Simulation summary

crystal; space group; case; experiment; theory; result
Li5YO4; P2/m; -; -; r2SCAN meta-GGA; net magnetic moment 0.00 μB/atom
chalcopyrite cadmium tin diphosphide; I4̄2d; -; -; r2SCAN+rVV10; volume 25.2 Å³/atom
Be₂MgSe₃; Cc; (331̄) slab; -; r2SCAN meta-GGA; surface energy 0.50 J/m2
AuInI4; I-4; (101) surface; -; r2SCAN+rVV10; surface energy 0.16 J/m2
beta-potassium silyl; -; -; -; r2SCAN meta-GGA; "density 1.46 g/cm³; energy above competing phases 40 meV/atom; cohesive energy 2.69 eV/atom"
Fe₂Ir; Cmcm; -; -; r2SCAN meta-GGA; net magnetic moment 2.34 μB/atom
monoclinic arsenic(III) selenide; -; -; formation enthalpy -85.9 kJ/mol (at 298 K, by fluorine combustion calorimetry); r2SCAN+rVV10; formation energy -0.14 eV/atom
As₂CaTi; R3̄m; -; -; r2SCAN meta-GGA; formation energy -1.18 eV/atom